Simulation summary

- C40 VSi2 in P6422, on the r2SCAN structure: RPA formation energy -0.40 eV per atom; vs experimental value: formation enthalpy = -112.4 kJ/mol (powder, high-temperature calorimetry)
- perovskite NaOsO$_{3}$: DFT (LDA) magnetic moment 0.00 μB per atom
- CdIn2S4 in Fd-3m: vdW-DF-cx formation energy -0.65 eV per atom
- CsMnBr3 in P63/mmc: HSEsol elastic constant C33 40.6 GPa, elastic constant C44 1.8 GPa, elastic constant C66 9.0 GPa; vs experimental value: C33 = 39.3 GPa (single crystal, 298 K, ultrasonic phase comparison), C44 = 2.9 GPa (single crystal, 298 K, ultrasonic phase comparison)
- half-Heusler LuPtBi in F-43m: DFT (r2SCAN) lattice constant a 6.621 Å; vs experimental value: a = 6.586 Å (295 K, powder X-ray diffraction refinement)
- hcp Y in P63/mmc: RPBE bulk modulus 39 GPa; vs experimental value: bulk modulus = 41 GPa (293 K, adiabatic)
- chalcocyanite (CuSO$_{4}$): rev-vdW-DF2 lattice constant a 8.439 Å, lattice constant b 6.678 Å, lattice constant c 4.903 Å; vs experimental value: a = 8.39, b = 6.69, c = 4.83 Å (diffraction, on the paper's own axes)
- L12 HfRh$_{3}$: vdW-DF2 longitudinal speed of sound 4.96 km/s, transverse speed of sound 2.72 km/s, Debye temperature 352 K; vs experimental value: Debye temperature = 400 K (Cu3Au type, calorimetric, annealed 3 h at 1700 °C, low-temperature specific heat)
- 1T-NiTe$_{2}$: r²SCANh magnetic moment 0.12 μB per atom
- body-centered orthorhombic BeH$_{2}$: revTPSS volume 7.8 Å³ per atom; vs experimental value: volume = 8.09 Å³/atom (diffraction)
- W: SCAN longitudinal speed of sound 5.26 km/s, transverse speed of sound 2.84 km/s, Debye temperature 377 K; vs experimental value: longitudinal speed of sound = 5200 m/s, or 5.2 km/s (typical value), transverse speed of sound = 2.89 km/s (polycrystal, 295 K), Debye temperature = 388 K (calorimetric)
- tetragonal BiOI: DFT (PBEsol) volume 24.5 Å³ per atom; vs experimental value: volume = 24.16 Å³/atom (diffraction)